Calculated properties

r2SCAN meta-GGA run on NiTaGe (space group Pnma), (001) slab, 14.2 Å slab finished: E_vac − EF = 4.3 eV
DFT-LDA run on Bi12SnO20 (space group I23) finished: computed width of the largest electronic gap close to EF = 2.310 eV, computed ε(lowest unoccupied) − ε(highest occupied) = 2.310 eV [lab value: band gap = 2.86 eV (powder, 295 K, diffuse reflectance)]
SevenNet-l3i5 (machine-learned potential) run on PtTe5 (space group P2/m) finished: volume per atom = 30 Å³ per atom
r2SCAN meta-GGA run on YZr4Ru5 (space group P4/mmm), Hf substituting for Y, 1 in 4 finished: unit-cell edge length a = 3.275 Å, lattice parameter c = 16.44 Å, average bond length at the dopant site (14 nearest neighbors) = 3.055 Å, per-atom volume change ΔV/V0 = -0.932 %
TM run on FeCo3N4 (space group P-43m) (remark: doubtful: the cell and its end members may not have kept one structure) finished: energy relative to the composition-weighted average of CoN and FeN in their F-43m forms = -13.01 meV/atom
HSE06 hybrid DFT run on KLi2F3 (space group I4/mmm), (100) surface, 3.8 Å film finished: mean nearest-neighbour distance = 1.952 Å, vertical distance between the film's topmost and bottommost nuclei = 2.013 Å, minimum atomic pair distance r_min = 1.793 Å
DFT (PBEsol) run on Ru2YGeSi (space group I4mm), (100) slab, 8.3 Å slab finished: computed band gap = 0.0 eV
HSE06 hybrid DFT run on ZnPbSe2 (space group P63mc), bismuth substituting for lead (Bi_Pb), site fraction 1/8 (remark: doubtful: it includes the strain energy of another functional's geometry) finished: substitutional energy = 1.4 eV
r2SCAN meta-GGA run on Mn3TeO8 (space group P2), neutral oxygen vacancy (V_O) (site 4 of 4), vs. pure elements, 24 atoms/cell (remark: doubtful: the cell's symmetry or starting geometry may have kept it from a lower structure) finished: formation energy = 3.0 eV
DFT-LDA run on Cd6SSeTe4 (space group P3m1), neutral selenium antisite on the tellurium site (Se_Te) (site 1 of 4), vs. pure elements, 36 atoms/cell (remark: doubtful: it includes the strain energy of another functional's geometry) finished: formation energy = -0.2 eV
r2SCAN meta-GGA run on YB6 (yttrium hexaboride) (space group Pm-3m), sodium substituting for yttrium (Na_Y), site fraction 1/8 (remark: doubtful) finished: substitutional energy = 1.2 eV
HSE06 hybrid DFT run on AlCuCr (space group P4/nmm), zinc substituting for aluminum (Zn_Al), site fraction 1/8 finished: electronic DOS in a window of about ±0.4 eV centered on the Fermi energy = 0.226 states/eV per atom
r2SCAN+rVV10 run on TlCaI3 (space group P21/m), two-dimensional crystal, 4-layer slab finished: electron affinity = 2.6 eV
MVS run on Nb2TaTiN4 (space group P4mm) finished: electronic DOS in a window of about ±0.2 eV centered on the Fermi energy = 0.422 states/eV per atom
HLE16 run on Ba3LaRu2O9 (space group P63/mmc) finished: maximum local spin moment = 1.886 μ_B [lab value: ordered moment = 1.3 μB (6-layer polytype, for Ru, 1.5 K, neutron powder diffraction)]
r2SCAN meta-GGA run on ZrV3C4 (space group R-3m), B substituting for C (next to 6 V), 1 in 16 finished: electronic DOS in a window of about ±0.4 eV centered on the Fermi energy = 0.424 states/eV per atom
DFT (PBEsol) run on Ag3Cs3P2 (space group R-3m) finished: heat of formation = -0.3 eV per atom
HSE06 hybrid DFT run on Ga7P2As3Sb2 (space group P1), neutral antimony vacancy (V_Sb) (site 1 of 2), vs. pure elements, 28 atoms/cell (remark: doubtful: it includes the strain energy of another functional's geometry) finished: formation energy = 3.1 eV
DFT (PBEsol) run on Ir2RuSi2 (space group P-3m1), (10-11) slab, 11.4 Å slab finished: electronic DOS in a window of about ±0.2 eV centered on the Fermi energy = 0.622 states/eV per atom
r2SCAN meta-GGA run on SrAu2Ga2 (space group P4/nmm), neutral Ga vacancy (5-fold site), 30-atom cell, from the pure elements finished: formation energy = 1.1 eV
r2SCAN meta-GGA run on Mn2W (space group P63/mmc), magnesium substituting for manganese (Mg_Mn) (site 1 of 2), site fraction 1/24 finished: electronic DOS in a window of about ±0.4 eV centered on the Fermi energy = 1.208 states/eV per atom
BLYP run on La3ZnIn2 (space group P4/mmm) finished: electronic DOS in a window of about ±0.2 eV centered on the Fermi energy = 0.915 states/eV per atom
MACE-MPA-0+D3(BJ) (machine-learned potential) run on NbAl2KO6 (space group C2/c), (001) slab, 8.5 Å slab finished: specific surface energy = 1.2 J m-2
DFT (PBEsol) run on AgCsBr2, (100)-oriented slab, ~10 Å thick, outermost Ag replaced by Li finished: computed lowest direct bandgap = 3.139 eV
HSE06 hybrid DFT run on Y5As3 (space group P63/mcm), hafnium substituting for yttrium (Hf_Y) (15-fold site), site fraction 1/20 finished: electronic DOS in a window of about ±0.4 eV centered on the Fermi energy = 0.542 states/eV per atom
DFT (PBEsol) run on tetragonal barium dioxide (space group I4/mmm) finished: volume per atom = 16 Å³ per atom [lab value: volume = 16.33 Å³/atom (diffraction)]
HSE06 hybrid DFT run on Co4Nb2V3Hf3 (space group I4/mmm) (remark: doubtful: it includes the strain energy of another functional's geometry) finished: heat of formation = -0.1 eV per atom
PET-OMat-S (machine-learned potential) run on Ca3Sn (space group P63/m) finished: compression modulus = 22 GPa
DFT (PBEsol) run on Al3AuY4 (space group P4/mmm), neutral yttrium vacancy (V_Y) (14-fold site), 32-atom supercell finished: electronic DOS in a window of about ±0.4 eV centered on the Fermi energy = 0.565 states/eV per atom
OFR2 run on Hf3N (space group R-3c), Zr substituting for Hf, 1 in 24 finished: electronic DOS in a window of about ±0.4 eV centered on the Fermi energy = 0.643 states/eV per atom
HSE12s run on Ga2MnMg6, (10-10)-oriented slab, thickness t ≈ 14 Å (ordered-cell indices), Al substitution at the outermost Ga sites finished: computed band gap = 0.0 eV
r2SCAN meta-GGA run on Ni6Pd (space group I4/mmm), cadmium substituting for palladium (Cd_Pd), site fraction 1/5 finished: unit-cell edge length a = 2.548 Å, lattice parameter c = 24.44 Å, average bond length at the dopant site (12 nearest neighbors) = 2.644 Å, per-atom volume change ΔV/V0 = 0.860 %